| Compound | Symmetry | Case | Functional | Remark | Result | measured |
|---|---|---|---|---|---|---|
| cubic CsPbBr3 | Pm-3m | - | PBEsol0 | - | calculated direct band gap 3.146 eV | - |
| Al3InP4 | P-43m | P-42m order | DFT (PBE) | - | lattice parameter a 5.612 Å; density 3.004 g cm⁻³; average distance from each atom to its closest neighbor 2.414 Å | - |
| Ga2ScAlO6 | P4/mmm | - | SevenNet-0 (machine-learned potential) | without LO-TO splitting | highest optical phonon frequency at Γ 758 cm-1 | - |
| Ta2Nb5C7 | C2/m | - | MACE-MPA-0 (machine-learned potential) | - | Hill shear modulus 189.1 GPa; VRH Young's modulus 480.1 GPa | - |
| lithium gallate (LiGaO2) | Pna2_1 | - | HSE06@PBE | - | calculated bandgap 5.0 eV | band gap = 5.6 eV (powder, optical band gap) |
| AsTaBr8 | P2/m | on the lattice of SbTaBr8 | PET-OMat-S+D3(BJ) (machine-learned potential) | without LO-TO splitting | highest optical phonon frequency at Γ 248 cm-1 | - |
| ordered PtGe0.25Si0.75 | Pm | +2% uniaxial strain along [100] | DFT-LDA | - | average volume per atom 15 Å^3/atom | - |
| TaW2Mo | F-43m | - | PBE+SOC | - | E_f -0.1 eV per atom | - |
| cubic strontium titanate | - | +1.5% biaxial strain in the (001) plane, other dimensions held | DFT-LDA | - | electron effective mass m* 0.53 m_0 | SrTiO3 (Pm-3m): electron mass = 1.5 mₑ (a cyclotron mass, at a low temperature, by quantum oscillations, on electron-doped single crystals) |
| KNi2PBr | I4mm | at 3 GPa | TPSS | - | DOS within ~0.2 eV of EF 0.662 states/eV per atom | - |
| orthorhombic magnesium silicon nitride | Pna2_1 | - | DFT (PBEsol) | - | calculated bandgap 4.1 eV | band gap = 5.6 eV (X-ray emission and absorption) |
| cubic rubidium magnesium fluoride | - | - | HSEsol | - | calculated direct band gap 9.548 eV | - |